We ran PBE on BaCuSeF (P4/nmm) and found that its volume is 21 Å³ per atom.
We ran PBE0 on B19 TiPt (Pmma) and found that its lattice constant a is 4.587 Å, its lattice constant b is 2.759 Å and its lattice constant c is 4.853 Å. When it is measured, a = 4.55 Å (powder, X-ray diffraction, on the paper's own axes).